{"formula": "Li2PdSn", "sg": "F-43m", "xc": "r2SCAN", "volume [Å³/atom]": 15.9}
{"formula": "Bi2Sn2Te5", "sg": "P-3m1", "xc": "vdW-DF-cx", "volume [Å³/atom]": 32.8}
{"formula": "KAu3In4", "sg": "P4/mmm", "xc": "r2SCAN", "volume [Å³/atom]": 25.1}
{"formula": "RbCu2VS4", "sg": "Ama2", "xc": "r2SCAN+rVV10", "volume [Å³/atom]": 22.1, "expt.": "volume 22.71 Å³/atom (293 K, diffraction)"}
{"formula": "SrCd3O4", "sg": "Pm-3m", "xc": "r2SCAN+rVV10", "volume [Å³/atom]": 13.9}
{"formula": "BiInO2", "sg": "P63/mmc", "xc": "r2SCAN+rVV10", "volume [Å³/atom]": 16.6}
{"formula": "W2As3", "sg": "C2/m", "xc": "r2SCAN", "volume [Å³/atom]": 17.5}
{"formula": "Bi15V16AsO64", "sg": "I-4m2", "xc": "r2SCAN", "volume [Å³/atom]": 14.2}
{"formula": "Mg16In8AsP7N32", "sg": "Cm", "xc": "r2SCANh", "volume [Å³/atom]": 11.9}
{"formula": "Nb2W3", "sg": "I4/mmm", "xc": "r2SCAN", "volume [Å³/atom]": 16.6}
{"formula": "MoFe31Pd32", "sg": "I4/mmm", "xc": "r2SCAN", "volume [Å³/atom]": 13.8}
{"formula": "Tm2GeS", "sg": "R-3m", "xc": "r2SCAN", "volume [Å³/atom]": 22.3}
{"formula": "Sc3TaO7", "sg": "Cmcm", "xc": "HSE06", "volume [Å³/atom]": 11.4}
{"formula": "Hf2ZrN", "sg": "P63/mmc", "xc": "r2SCAN", "volume [Å³/atom]": 17.5}
{"formula": "GdMoO4F", "sg": "P21/c", "xc": "r2SCAN", "volume [Å³/atom]": 14.5}
{"formula": "ErBiO3", "sg": "Ibca", "xc": "r2SCAN+rVV10", "volume [Å³/atom]": 15.6}
{"formula": "cubic SnTe", "xc": "r2SCAN", "volume [Å³/atom]": 32.3, "expt.": "volume 31.55 Å³/atom (diffraction)"}
{"formula": "Ca17PbGa18Se18S27", "sg": "P3m1", "xc": "vdW-DF-cx", "volume [Å³/atom]": 24.0}
{"formula": "rock-salt GaN", "case": "NSP calculation", "xc": "r2SCAN", "volume [Å³/atom]": 9.4, "expt.": "GaN (P63mc): volume 11.52 Å³/atom (diffraction)"}
{"formula": "Zr3TiCu2", "sg": "P4mm", "xc": "r2SCAN", "volume [Å³/atom]": 18.2}
{"formula": "Ge5As2Te8", "sg": "P-3m1", "xc": "r2SCAN+rVV10", "volume [Å³/atom]": 26.9}
{"formula": "Cs3IO5", "sg": "P4/nmm", "xc": "r2SCAN", "volume [Å³/atom]": 22.4}
{"formula": "ZnGa3ON3", "sg": "Pmn21", "xc": "r2SCAN", "volume [Å³/atom]": 11.5}
{"formula": "In31NbTe16Se32", "sg": "Cm", "xc": "r2SCAN+rVV10", "volume [Å³/atom]": 33.8}